DFT results

crystal	symmetry	case	measured	functional	theoretical band gap [eV]
LiCd5As3Se	No. 73	-	-	HSE06	0.54
ScTe	No. 187	-	-	r²SCAN	0.00
half-Heusler LiAuSb	-	-	-	r²SCAN	0.00
ordered Mg0.25Zn0.75O	No. 221	-	Mg0.25Zn0.75O (alloy, P63mc): band gap = 3.83 eV (film, optical absorption)	r²SCAN	1.88
ordered Hg0.5Cd0.5Te	No. 160	-	-	r²SCAN	0.14
KNaLiAs	No. 186	-	-	HSE06	0.63
Bi2Ti2O7	No. 9	-	Bi2Ti2O7 (Fd-3m): band gap = 2.9 eV (powder)	r2SCANh	3.63
GeS	Cmcm	start: HSE06	GeS (Pnma): band gap = 1.6 eV	GW (G0W0@HSE06)	1.01